First-principles data

## Ca$_{3}$Mn$_{2}$P$_{4}$ in C2/m
DFT (r2SCAN) results
bulk modulus: 62 GPa

## MgSi$_{2}$O$_{5}$ in P$\bar{1}$
DFT (r2SCAN) results
volume: 14 Å³ per atom

## wolframite-type magnesium tungsten oxide in P2/c
r²SCAN+U, of the electrons alone, at long wavelengths results
birefringence: 0.205
refractive index: 2.014
experimental value: refractive index = 2.016 (at 1064 nm, middle principal value, prisms)

## Ag2AuRhS4 in Pbam, (010) surface
DFT (r2SCAN) results
remark: may be polar
surface energy: 0.7 J/m²